When Ba2Co2O5 [Pmma] is calculated with r2SCAN+U, the calculated smallest direct gap is 1.53 eV.

We ran PBE on TlAsS2 [R-3m] and found that its calculated smallest direct gap is 0.61 eV. Experimentally, TlAsS2 (lorandite, P21/c) has a band gap of 2.25 eV (single crystal, polarized optical spectroscopy).